Task: estimate the r2SCANh result for In6SbAs5 (P3m1) (remark: doubtful: the run may have ended in a false, metastable or unconverged electronic or spin state).
Answer: calculated band gap Eg 0.3 eV

Q: What does PET-OMat-S (machine-learned potential) give for Ni2GeSi (Pmm2) (uniaxial [100] strain of -1%)?
A: The V/N is 12 Å³ per atom.

Experimentally, unstrained InGaP2 (phase not stated) has a band gap of 1.86 eV (lattice-matched to GaAs; varies with ordering).
Task: estimate the PBE+D3 result for InGaP2 (P3m1) (biaxially strained by +0.8% in the (0001) plane).
Answer: calculated band gap Eg 0.5 eV

Experiment gives unstrained TiRu (Pm-3m) a volume of 14.42 Å³/atom (diffraction).
Task: estimate the DFT (PBE) result for B2 TiRu (Pm-3m) (biaxially strained by -1.6% in the (110) plane).
Answer: V/N 14 Å³ per atom

Task: estimate the PBE+D3(BJ) result for Sn2Mo2S7Se (P3m1) (+1.5% uniaxial strain along [11-20]).
Answer: calculated band gap Eg 0.0 eV

Q: What does DFT (PBEsol) give for an atomically thin sheet of CdPb5O6?
A: The calculated band gap Eg is 2.3 eV.

In experiments on Ru (P63/mmc), the longitudinal speed of sound is 6530 m/s and the transverse speed of sound is 3.93 km/s (single crystal, 295 K). In experiments on Ru (hexagonal, P63/mmc), the Debye temperature is 600 K.
Q: What does GFN1-xTB (tight binding) give for Ru (Fm-3m)?
A: The polycrystalline longitudinal sound velocity is 5.877 km/s, the polycrystalline shear wave velocity is 3.540 km/s and the Debye temperature from elastic constants is 482.8 K.

Q: What does SCAN give for KRbVF6 (F-43m)?
A: The net magnetic moment μ is 0.1 μB per atom.

Experiment gives Ge (diamond cubic, Fd-3m) a highest zone-centre phonon of 300.5 cm⁻¹ (300 K, micro-Raman spectroscopy).
Q: What does Tersoff (force field) give for Ge (Ia-3) (remark: without LO-TO splitting)?
A: The highest-frequency Γ mode without LO–TO splitting is 300 1/cm.

Task: estimate the PET-MAD-S 1.6 (machine-learned potential) result for Al2AsN (P4/mmm) (-4.5% uniaxial strain along [100], other dimensions held) (remark: without LO-TO splitting).
Answer: highest-frequency Γ mode without LO–TO splitting 513 1/cm

Q: What does DFT (PBEsol) give for Ba2HfPbO6 (P4/mmm) (at a pressure of 8 GPa)?
A: The calculated band gap Eg is 0.8 eV.

Task: estimate the DFT (PBEsol) result for Cu6PbSb (P4/mmm).
Answer: mean density of states in a window of roughly ±0.2 eV centred on EF 0.293 states/eV per atom

Task: estimate the DFT (PBE) result for Ge2SbGaTe5 (P3m1) (P3m1 ordered phase, 40% dissimilar pairs).
Answer: mean density of states in a window of roughly ±0.4 eV centred on EF 0.342 states/eV per atom

Q: What does DFT-LDA give for CuAu-ordered GaAlAs2 (P-4m2) (+2% uniaxial strain along [001])?
A: The V/N is 22 Å³ per atom.

Q: What does rSCAN give for Cd2MnZnTe4 (Cm)?
A: The largest local spin magnetic moment μ_spin is 4.264 μ_B.

Experiment gives TlCl (Pm-3m) a smallest direct gap of 3.42 eV.
Q: What does GW (G₀W₀@PBE) give for TlCl (F-43m)?
A: The calculated minimum direct band gap is 5.314 eV.

Q: What does PBE+D3(BJ) give for In3GaSe3S (P3m1) (biaxially strained by +2.4% in the (0001) plane)?
A: The lattice parameter a is 4.023 Å, the lattice parameter c is 16.01 Å, the density is 5.055 g cm⁻³, the mean nearest-neighbour distance is 2.608 Å, the smallest first-neighbour distance of sulfur is 2.566 Å and the d_max from S to its first coordination shell is 2.566 Å.

Q: What does r2SCAN+D3(BJ) give for GeSi3O8 (P321) (P321 order with 12% unlike pairs) (remark: doubtful: it includes the strain energy of another functional's geometry)?
A: The enthalpy of formation is -2.7 eV atom⁻¹.

Q: What does DFT-LDA give for Cd6S3Se2Te (P4/mmm) (at a pressure of 6 GPa) (remark: doubtful)?
A: The mean density of states in a window of roughly ±0.4 eV centred on EF is 0.169 states/eV per atom.

In the lab, Ir (Fm-3m) shows a = 3.84 Å (fcc, 298 K) and a density of 22.5 g/cm³ (given as specific gravity).
Q: What does DFT (PBE) give for Ir?
A: The lattice parameter a is 3.870 Å, the density is 22.02 g cm⁻³, the mean nearest-neighbour distance is 2.737 Å and the shortest Ir–X distance (X any atom) is 2.737 Å.

Q: What does PET-MAD-S 1.6 (machine-learned potential) give for CsTlF3 (Fm-3m) (biaxially strained by +2% in the (001) plane)?
A: The strain energy is 3.920 meV per atom and the mean in-plane stress (negative in compression) is 1.374 GPa.

Q: What does DFT (r2SCAN) give for Sc2AlN3 (Immm)?
A: The electron effective mass is 0.34 m_e.

Task: estimate the PBE+D3(BJ) result for WMoS3Se (P3m1) ((0001) biaxial strain, ε∥ = +1.6%, ε⊥ = 0).
Answer: calculated minimum direct band gap 0.642 eV

Measurements on IrO2 (P42/mnm) find a volume of 10.68 Å³/atom (diffraction).
Task: estimate the PET-MAD-S 1.6 (machine-learned potential) result for IrO2 (P42/mnm).
Answer: V/N 11 Å³ per atom